First-principles data

Measurements on PbSnS2 (Pnma) find an optical gap of 1.05 eV.
Task: estimate the DFT-r2SCAN result for PbSnS2 (space group Amm2).
Answer: calculated band gap 0.81 eV

In experiments on LiAlAs2O7 (C2), a = 6.583, b = 8.007, c = 4.635 Å (single crystal, 293 K, single-crystal X-ray diffraction, on the paper's own axes).
Task: estimate the DFT-PBE result for LiAlAs2O7 (space group No. 5).
Answer: lattice constant a 6.680 Å, lattice constant b 8.133 Å and lattice constant c 4.708 Å

Task: estimate the DFT-PBEsol result for InAlO3 (space group No. 8) (remark: doubtful).
Answer: hole mass (harmonic mean over directions) 3.323 m_e

Task: estimate the DFT-PBEsol result for chalcopyrite copper indium sulfide (110) (3.9 Å film) (remark: doubtful: it includes the strain energy of another functional's geometry).
Answer: surface energy 0.52 J/m²